We ran PBEsol on TiSO$_5$ (#62) (at 3 gigapascals) and found that its lattice constant a is 11.04 Å, its b is 5.200 Å, its c-axis length is 6.512 Å, its mass density is 2.842 g/cm3, its mean nearest-neighbour distance is 1.555 Å and its d$_{min}$(Ti–first shell) is 1.774 Å. In the lab, TiSO5 (phase not stated) at ambient pressure shows a density of 2.96 g/cm³. In the lab, TiSO5 (Pnma) shows a = 10.953, b = 5.152, c = 6.426 Å (298 K, diffraction, on the paper's own axes).

We ran LDA on Ge4SSe2Te (Pm) and found that its calculated min. direct gap is 0.617 eV.